Calculated properties

According to PET-OMAD-S (machine-learned potential), Be$_{5}$CdSe$_{6}$ in #156 has a bulk modulus of 69 GPa.

At the PET-OMat-S (machine-learned potential) level, OsFeSr$_{2}$O$_{6}$ in #225 shows a bulk modulus of 146 GPa.

According to PBEsol, CrMo$_{3}$N$_{4}$ in #164 has a bulk modulus of 380 GPa.

At the MACE-MPA-0 (machine-learned potential) level, Pb$_{4}$PtRh in #67 shows a bulk modulus of 72 GPa.

Experimentally, Al (Fm-3m) has a bulk modulus of 70 GPa (approximate). According to PBEsol, hexagonal close-packed Al has a bulk modulus of 79 GPa.

According to MACE-MPA-0 (machine-learned potential), TaVSi$_{2}$ in #25 (remark: doubtful: it relaxed to a cell whose proportions differ from the given one's by over 8%) has a bulk modulus of 170 GPa.

According to PBEsol, Sn$_{3}$Ga$_{3}$CaSr$_{2}$H$_{3}$ in #146 has a bulk modulus of 45 GPa.

At the PET-MAD-S 1.6 (machine-learned potential) level, Ga$_{3}$AlIn$_{4}$N$_{7}$Sb in #6 shows a bulk modulus of 135 GPa.

According to PET-OMAD-S (machine-learned potential), SnBi$_{4}$ in #139 has a bulk modulus of 57 GPa.

According to MACE-MPA-0 (machine-learned potential), luzonite Ga$_{3}$AlAs$_{4}$ has a bulk modulus of 69 GPa.

Measurements on CdTe (Fm-3m) find a bulk modulus of 68.7 GPa (6-coordinate, high-pressure phase). At the PBEsol level, rock-salt CdTe in Fm-3m shows a bulk modulus of 57 GPa.

In the lab, Au (Fm-3m) shows a bulk modulus of 173.2 GPa (fcc, 293 K). At the revPBE level, Au in #225 shows a bulk modulus of 126 GPa.

According to MACE-MPA-0 (machine-learned potential), BaPdCdGa2 in P4/nmm has a bulk modulus of 46 GPa.

According to PET-OMAD-S (machine-learned potential), Ag9InAuBi in P3m1 has a bulk modulus of 98 GPa.

According to PBE, LuGa2AlO6 in R3 has a bulk modulus of 172 GPa.

When GeHfO4 (I41/a) is measured, the bulk modulus is 242 GPa (high-pressure angle-dispersive powder X-ray diffraction). According to revPBE, GeHfO$_{4}$ in #65 has a bulk modulus of 190 GPa.

At the PET-OMat-S (machine-learned potential) level, Ca2SiN2Cl2 in C2/m (at 2 GPa) shows a bulk modulus of 52 GPa.

When S (orthorhombic, Fddd) is measured, the bulk modulus is 7.7 GPa. At the PBEsol level, S in #154 shows a bulk modulus of 12 GPa.

According to PET-OMat-S+D3(BJ) (machine-learned potential), Ga$_{4}$TeSe$_{2}$S in #160 has a bulk modulus of 30 GPa.

At the MACE-MPA-0 (machine-learned potential) level, Ba3HfNb2O9 in P4/mmm shows a bulk modulus of 156 GPa.

According to MACE-MPA-0 (machine-learned potential), AlIn$_{6}$P$_{7}$ in #119 has a bulk modulus of 72 GPa.

According to PBE, Pb$_{3}$Si$_{2}$C in #119 has a bulk modulus of 50 GPa.

At the MACE-MPA-0 (machine-learned potential) level, Cu$_{5}$S$_{3}$Se$_{2}$ in #160 shows a bulk modulus of 70 GPa.

According to PBE, NiLi$_{2}$H$_{4}$ in #139 (in the unit cell of Li$_{2}$PdH$_{4}$) has a bulk modulus of 17 GPa.

At the SevenNet-l3i5 (machine-learned potential) level, AlZr$_{6}$Sb in #12 shows a bulk modulus of 85 GPa.

In the lab, TaC (Fm-3m) shows a bulk modulus of 330 GPa. According to revPBE, B1 TaC has a bulk modulus of 318 GPa.

According to PBEsol, SnSi$_{2}$CGe$_{2}$ in #156 has a bulk modulus of 90 GPa.

According to SevenNet-0 (machine-learned potential), In$_{4}$PAsSb$_{2}$ in #40 has a bulk modulus of 40 GPa.

According to SevenNet-l3i5 (machine-learned potential), Sn$_{4}$AgAu$_{2}$Cu in #10 has a bulk modulus of 67 GPa.

According to PBEsol, PbSi$_{2}$C$_{3}$ in #119 has a bulk modulus of 175 GPa.

At the GFN1-xTB (tight binding) level, Co$_{6}$ZrSi$_{6}$ in #191 shows a bulk modulus of 175 GPa.

At the PBEsol level, TaW in Cmmm shows a bulk modulus of 262 GPa.